Simulation summary

[hybrid DFT (HSE06)] Mn2TiS6 (P-3m1): computed minimum direct energy gap = 0.98 eV
[DFT (r2SCAN)] Cs2 O4 Pm1 Tb1 (P2/m): formation energy = -2.83 eV per atom
[DFT (r2SCAN)] Ba2 F5 (Ibam): saturation magnetisation μ_0M_s = 0.098 T, spin polarization at the Fermi level = -100 %
[DFT (r2SCAN)] Al1 Ta4 W3 (Pmmm): unscreened plasma energy of the conduction electrons = 4.01 eV, minimum unscreened ħω_p over polarizations = 3.32 eV, position of the lowest plasmon resonance = 22.65 eV, plasmonic quality factor −ε_1/ε_2 at 633 nm = 0.04, absorptance averaged over the solar spectrum in the opaque limit = 40 %, visible transmittance T_vis at a film thickness of 10 nm = 16 %
[DFT (r2SCAN)] O5 Sc2 Se1 Sr3 (P4/mmm): bulk modulus = 91 GPa
[DFT (r2SCAN)] Ag1 Mo1 O6 P1 (P2₁/c): energy above hull (E_hull) = 0.0 meV per atom, cohesive energy per atom = 5.13 eV per atom, ρ_calc = 4.81 g/cc
[DFT (r2SCAN)] Be2 H2 P1 Rb1 (Cmcm): valence-band separation E_v1 − E_v2 = 0.23 eV
[hybrid DFT (HSE06)] C₆H₁₀O₆ (C2): computed energy band gap = 6.07 eV
[r²SCAN+rVV10] C₁₀H₁₀N₆O (C2/c): H–O nearest-neighbor distance = 0.98 Å, C–H nearest-neighbor distance = 1.08 Å, C–N nearest-neighbor distance = 1.31 Å, minimum C–C interatomic distance = 1.39 Å
[DFT (r2SCAN)] Cu6 Ga1 Y12 (Im-3): density of states at the Fermi level = 0.44 per eV per atom
[r²SCAN+rVV10 shifted to the HSE06 gap] C₂₄H₂₂Cl₂CoN₆O₂ (P-1): long-wavelength refractive index = 1.71, high-frequency dielectric constant ε_∞ = 2.92, refractive index n (λ = 589 nm) = 1.74, optical birefringence (λ → ∞) = 0.169, optical birefringence at 589 nm = 0.181, ν_d = 36
[DFT (r2SCAN)] As4 Ni3 Sc1 Sr2 (P-4m2): average net Bader charge per Sr atom = 1.39 e, average net Bader charge per Sc atom = 1.54 e, average net Bader charge per Ni atom = -0.17 e, average net Bader charge per As atom = -0.95 e
[DFT (r2SCAN)] Pd5ZnAl2 (I4/mmm): formation energy = -0.71 eV per atom
[DFT (r2SCAN)] Ga1 Mg3 Zn3 (C2/m): reflectivity for light of wavelength 450 nm = 80 %, reflectivity for light of wavelength 550 nm = 78 %, reflectivity for light of wavelength 633 nm = 76 %, reflectivity for light of wavelength 650 nm = 76 %
[r²SCAN+rVV10] Cs3LiPa2Se6 (C2/m): energy above hull (E_hull) = 18 meV per atom, cohesive energy per atom = 4.44 eV per atom, ρ_calc = 5.65 g/cc, formation enthalpy with spin-orbit coupling = -1.618 eV per atom
[DFT (r2SCAN)] In2 Ni1 Pt3 Y2 (P3m1): absorption cross section per particle volume (C_abs/V) for a small sphere immersed in water, 400 to 700 nm = 23 μm²/μm³, absorption cross section per particle volume (C_abs/V) for a small sphere immersed in water, 700 to 1350 nm = 5.7 μm²/μm³
[DFT (r2SCAN)] Sc4MgCu2Ag (R-3m): L* value = 72, CIELAB a* = 2, b* value = 2, chroma C* = 3
[r²SCAN+rVV10 shifted to the HSE06 gap] Br2 Cd1 Cl2 In2 (C2/m): energy at which direct absorption first reaches 1 per micrometre = 3.12 eV, computed optical absorption onset relative to E_g = 0.24 eV, energy at which direct absorption first reaches 10 per micrometre = 3.43 eV, direct contribution to the absorption coefficient at 589 nm = 0.00 per μm, ideal solar cell efficiency for a 0.5 μm thick absorber with direct absorption only = 3.9 %
[DFT (r2SCAN)] F2 K1 O2 P1 (Pnma): average volume per atom = 15.4 Å^3/atom; vs observed: volume = 15.87 Å³/atom (diffraction)
[r²SCAN+U+rVV10] fresnoite-type (NH₄)₂V₃O₈: average net Bader charge per N atom = -1.15 e, average net Bader charge per H atom = 0.50 e, average net Bader charge per V atom = 2.23 e, average net Bader charge per O atom = -1.05 e
[r²SCAN+rVV10] Cs1 Gd1 Se4 (P4/nbm): formation energy = -1.37 eV per atom
[r²SCAN+rVV10] Sn5 Te7 (P-3m1): Sn 5s projected DOS at the Fermi level (states/eV per Sn atom) = 0.28, Sn 5p projected DOS at the Fermi level (states/eV per Sn atom) = 0.12, Te 5s projected DOS at the Fermi level (states/eV per Te atom) = 0.011, Te 5p projected DOS at the Fermi level (states/eV per Te atom) = 0.51
[DFT (r2SCAN)] Ag3 Ca1 Pd2 (P6/mmm): ρλ product along the least favorable axis = 15.9 ×10⁻¹⁶ Ω m²
[DFT (r2SCAN)] La2ScMg (P4/mmm): absorption cross section per particle volume (C_abs/V) for a small sphere immersed in water, 400 to 700 nm = 17 μm²/μm³, absorption cross section per particle volume (C_abs/V) for a small sphere immersed in water, 700 to 1350 nm = 4.9 μm²/μm³
[hybrid DFT (HSE06)] B2 Ca2 Fe1 O6 (C2/m): magnitude of the largest Fe magnetic moment within atomic spheres = 3.48 μ_B
[DFT (r2SCAN)] Ag2 Ge1 Se4 Y1 (Cm): Ag 4d projected DOS at the Fermi level (states/eV per Ag atom) = 0.18, Y 4d projected DOS at the Fermi level (states/eV per Y atom) = 0.12, Ge 4s projected DOS at the Fermi level (states/eV per Ge atom) = 0.25, Ge 4p projected DOS at the Fermi level (states/eV per Ge atom) = 0.15, Se 4p projected DOS at the Fermi level (states/eV per Se atom) = 0.37
[DFT (r2SCAN)] Al1 Mg2 Zn1 (Amm2): elastic stiffness constant C11 = 123 GPa, elastic stiffness constant C12 = 35.0 GPa, elastic stiffness constant C13 = 36.5 GPa, elastic stiffness constant C22 = 63.9 GPa, elastic stiffness constant C23 = 46.4 GPa, elastic stiffness constant C33 = 100 GPa
[DFT (r2SCAN)] Co1 Fe1 Ir3 (R3m): Fe 3d projected DOS at the Fermi level (states/eV per Fe atom) = 0.73, Co 3d projected DOS at the Fermi level (states/eV per Co atom) = 1.13, Ir 5d projected DOS at the Fermi level (states/eV per Ir atom) = 0.85
[r²SCAN+rVV10] Bi2 P1 Sb1 Sr6 (P2₁/c): 5p-projected electron count per Sb site in the occupied bands = 5.0, centroid of the occupied Sb 5p PDOS (E_VBM = 0) = -0.92 eV, 3p-projected electron count per P site in the occupied bands = 5.0, centroid of the occupied P 3p PDOS (E_VBM = 0) = -1.26 eV
[DFT (r2SCAN)] P2 Pt1 Sc6 Se3 (C2/m): average volume per atom = 19.9 Å^3/atom
[r²SCAN+rVV10] Nb2 Pt1 S2 Se4 (C2/m): shear modulus of elasticity = 23.9 GPa, Young's modulus = 60.8 GPa, Poisson ratio = 0.27, ρ_calc = 6.63 g/cc, bulk modulus (K) = 35.2 GPa, universal anisotropy index A^U = 3.6
[DFT (r2SCAN)] Mg6 O8 Ti1 (Fm-3m): valence-band separation E_v1 − E_v2 = 0.00 eV